Calculations on sodium metasilicate (Cmc2<sub>1</sub>, #36) with r2SCAN yield a cohesive energy of 5.11 eV per atom. With B3LYP, we obtain for strontium thiogallate (Fddd, #70) an electronic permittivity of 4.58. Calculations on half-Heusler titanium cobalt antimonide (F-43m, #216) with PBE+D3 yield a formation energy of -0.7 eV/atom. With RPBE, we obtain for Zr2Ga (I4/mcm) a net magnetic moment of 0.0 μB/atom. With r2SCANh, we obtain for BaNd2CuO5 (P4/mbm) (remark: 4f levels left out) a theoretical band gap of 2.9 eV. Calculations on cubic perovskite barium iridate with LAK yield a lattice constant a of 4.079 Å. Experiment gives it a = 4.101 Å (diffraction). With BLYP, we obtain for Cu3PS4 (Pmn21) a formation energy of -0.3 eV/atom. With BLYP, we obtain for 1T-nickel ditelluride (P-3m1, #164) a spin moment of Ni of 0.00 μB. With B3LYP, we obtain for EuMg<sub>2</sub>Sb<sub>2</sub> (P-3m1, #164) a theoretical least direct gap of 2.35 eV. Calculations on alpha-magnesium hydride (P4<sub>2</sub>/mnm, #136) with r2SCAN+rVV10 yield a volume of 10 Å³/atom. Experiment gives MgH2 (P42/mnm) a volume of 10.27 Å³/atom (diffraction). With LAK, we obtain for vacancy-ordered double perovskite Cs2SnBr6 (Fm-3m) a lattice constant a of 10.927 Å. When Cs2SnBr6 (Fm-3m) is measured, a = 10.8 Å. Calculations on YAlO3 (Pnma) with BEEF-vdW yield an isotropic shear modulus of 114 GPa, an isotropic Young's modulus of 285 GPa, an isotropic Poisson's ratio of 0.248, an elastic constant C11 of 294 GPa, an elastic constant C12 of 130 GPa and an elastic constant C13 of 110 GPa. With r2SCAN0, we obtain for Cr<sub>23</sub>C<sub>6</sub> (Fm-3m, #225) a spin moment of Cr of 3.80 μB. Calculations on B19 TiPd with PBEsol yield a lattice constant c of 4.837 Å. In the lab, it shows c = 4.89 Å (powder, X-ray diffraction, on the paper's own axes). With r2SCAN0, we obtain for zinc blende indium phosphide (F-43m, #216) a bulk modulus of 75 GPa. Experiment gives InP (F-43m) a bulk modulus of 72.5 GPa. Calculations on cubic cadmium indium sulfide (single point on the r2SCAN geometry) with PBE0 yield a theoretical least direct gap of 3.00 eV. In experiments on it, the smallest direct gap is 2.62 eV (300 K, absorption).